Task: estimate the GGA-PBEsol result for In2Hg4AuLiS8 [Pm].
Answer: volume 24.2 Å³/atom

Q: What does DFT-LDA give for MnCaF6 [Fm-3m]?
A: The largest spin moment on one atom is 2.334 μB.

Q: What does GGA-PBEsol give for the (100) surface of ScInCrF6 [C2] (8.7 Å film)?
A: The electron affinity is 3.43 eV.

Task: estimate the GGA-PBEsol result for Bi substituting for Sn (site 3 of 3) in Ca2AgZn3Sn4 [C222] (1 in 12).
Answer: density of states within about 0.4 eV of the Fermi level 0.239 states/eV per atom

Task: estimate the r2SCAN+SOC result for InAuPd3 [Cmcm].
Answer: density of states within about 0.2 eV of the Fermi level 0.418 states/eV per atom

Q: What does PET-OMat-S (machine-learned potential) give for Ta2W3CrN6 [C2/m]?
A: The bulk modulus is 357 GPa.

Task: estimate the GGA-PBEsol result for P substituting for Se in Hg2Zn2SeTe3 [R3m] (1 in 4).
Answer: calculated gap between filled and empty levels 0.000 eV

Task: estimate the rVV10 result for the As_{S}^0 defect in USAs [P4/nmm] (24-atom simulation cell).
Answer: density of states within about 0.4 eV of the Fermi level 1.453 states/eV per atom, spin polarisation near the Fermi level 72.66 %, net spin moment of the cell 17.68 μB and largest spin moment on one atom 1.939 μB

Task: estimate the GGA-PBEsol result for the (110) surface of Ba2ZnSn [Fm-3m] (11.6 Å film).
Answer: surface energy 0.49 J/m2

Task: estimate the BEEF-vdW result for In4AgCu3ZrHf3Mg4 [R3m] (remark: doubtful: it includes the strain energy of another functional's geometry).
Answer: energy of mixing from Mg4Hf4Cu3AgIn4 and Mg4Zr4Cu3AgIn4 in the P-43m structure -1 meV/atom

Task: estimate the r²SCAN result for CdMn4Ta [F-43m].
Answer: net magnetic moment 1.20 μB/atom

Q: What does HSE give for Zn3Sr2O5 [Immm]?
A: The calculated band gap is 2.01 eV.

Q: What does rVV10 give for Bi2Se2Te [R3m]?
A: The volume is 31.9 Å³/atom.
Experimentally, Bi2Se2Te (R-3m) has a volume of 29.43 Å³/atom (diffraction).

Q: What does r2SCAN+SOC give for Au2MgCa [R-3m] (remark: doubtful: it includes the strain energy of another functional's geometry)?
A: The formation energy is -0.70 eV/atom.

Q: What does GGA-PBEsol give for the Y_{In}^0 defect in InAgScY [F-43m] (32-atom simulation cell)?
A: The density of states within about 0.4 eV of the Fermi level is 1.043 states/eV per atom.

Task: estimate the DFT-LDA result for a nanosheet of GeSb2Te4 [Pbam] (2 monolayers).
Answer: ionization energy 4.48 eV